DFT (r2SCAN) gives CsPdAs in No. 71 a volume of 30.4 Å³/atom.
DFT (r2SCAN) predicts that SrPd3O6 in Cmmm has a volume of 12.1 Å³/atom.
As measured, ScB2 (P6/mmm) has a volume of 10.08 Å³/atom (diffraction). DFT (r2SCAN) predicts that AlB2-type ScB2 in P6/mmm has a volume of 10.1 Å³/atom.
DFT (r2SCAN) predicts that Li4MgHg in No. 164 has a volume of 18.2 Å³/atom.
In experiments on GaTe (C2/m), the volume is 29.94 Å³/atom (diffraction). r2SCAN+D4 gives gallium(II) telluride (GaTe) in No. 166 a volume of 30.6 Å³/atom.
DFT (r2SCAN) predicts that In2Te in No. 164 has a volume of 31.1 Å³/atom.
DFT (r2SCAN) predicts that Pb7SiO16 in No. 71 has a volume of 13.3 Å³/atom.
DFT (r2SCAN) predicts that CaCu2Al5 in No. 71 has a volume of 17.1 Å³/atom.
r2SCAN+rVV10 gives Fe3Ni2N in No. 213 a volume of 10.1 Å³/atom.
DFT (r2SCAN) predicts that TaSb in P213 has a volume of 19.9 Å³/atom.
DFT (r2SCAN) predicts that Ti2Zn3Al3 in No. 47 has a volume of 14.9 Å³/atom.
DFT (r2SCAN) predicts that Fe7PtSe16 in R-3 has a volume of 16.4 Å³/atom.
DFT (r2SCAN) predicts that ScZn2Ge2 in No. 63 has a volume of 16.5 Å³/atom.
DFT (r2SCAN) predicts that Ir3Si5 in No. 14 has a volume of 14.8 Å³/atom.
DFT (r2SCAN) gives Zr2V2FeCo in No. 12 a volume of 15.3 Å³/atom.
r2SCAN+rVV10 predicts that RaSr(O2)2 in C2/m has a volume of 16.7 Å³/atom.
r2SCANh gives Ca8Ti15SiO40 in No. 8 a volume of 12.6 Å³/atom.
r2SCAN+U predicts that Y16WMo15O48 in No. 2 has a volume of 12.4 Å³/atom.
Measurements on Ga2Se3 (Cc) find a volume of 24.56 Å³/atom (diffraction). r2SCAN+rVV10 predicts that monoclinic digallium triselenide has a volume of 24.6 Å³/atom.
r2SCAN+rVV10 predicts that RaLaAuS3 in No. 63 has a volume of 26.4 Å³/atom.
Experiment gives SiO2 (P3221) a volume of 12.57 Å³/atom (diffraction). DFT (r2SCAN) gives silicon dioxide (SiO2) in No. 72 a volume of 12.9 Å³/atom.
DFT (r2SCAN) predicts that Ta18MoGe11 in C2 has a volume of 16.6 Å³/atom.
DFT (r2SCAN) gives Pd4GeSb in No. 62 a volume of 16.3 Å³/atom.
r2SCAN+D3 predicts that 1T-CrTe2 in P-3m1 has a volume of 25.7 Å³/atom.
DFT (r2SCAN) gives LaYMn4Si4 in No. 123 a volume of 17.7 Å³/atom.
DFT (r2SCAN) predicts that ZrNbCu in No. 129 has a volume of 17.5 Å³/atom.
As measured, C (Immm) has a volume of 10.30 Å³/atom (diffraction). HSE06+D3 predicts that carbon (C) in No. 71 has a volume of 10.3 Å³/atom.
hybrid DFT (HSE06) predicts that AgGaTeS in No. 9 has a volume of 26.0 Å³/atom.
r2SCAN+rVV10 predicts that FeAl31Bi16Sb16 in No. 5 has a volume of 30.4 Å³/atom.
DFT (r2SCAN) gives Ti5Si in No. 155 a volume of 16.2 Å³/atom.
r2SCAN+U predicts that MnGa7Mo8O32 in Fmm2 has a volume of 10.6 Å³/atom.
r2SCAN+rVV10 gives La5Au2As in No. 55 a volume of 30.4 Å³/atom.